DFT results

MgZn₃Cd₂O₆ (No. 8)
functional: DFT (PBE)
volume: 14 Å³/atom

ordered PtNiGa₁.₅Al₁.₅ (No. 6)
functional: DFT (PBE)
volume: 15 Å³/atom

ordered Sr₀.₅Ba₀.₅ZrO₃ (No. 121)
functional: DFT (PBE)
electron effective mass: 0.69 m_e

Nb₆CoCu (No. 200), on the lattice of Mo6CoCu
functional: DFT (PBEsol)
remark: doubtful: the average over energy may be far from the value at the Fermi level itself, and can even change the other way
density of states within about 0.2 eV of the Fermi level: 0.900 states/eV per atom

4H-SiC (P63mc), started as P63mc (form 2)
functional: non-SCC DFTB (tight binding)
volume: 11 Å³/atom
measured: SiC (R3m): volume = 10.36 Å³/atom (diffraction)

ordered AlP₀.₃₇₅As₀.₆₂₅ (No. 8), Cm order with 54% unlike pairs
functional: DFT (PBE)
volume: 22 Å³/atom

RbGaO₂ (No. 227), +2% biaxial strain in the (001) plane
functional: HSE06@PBE
computed smallest direct gap: 4.179 eV

ordered In₀.₂₅Ga₀.₂₅Al₀.₅Sb (No. 111)
functional: MACE-MPA-0+D3(BJ) (machine-learned potential)
formation energy: -0.1 eV/atom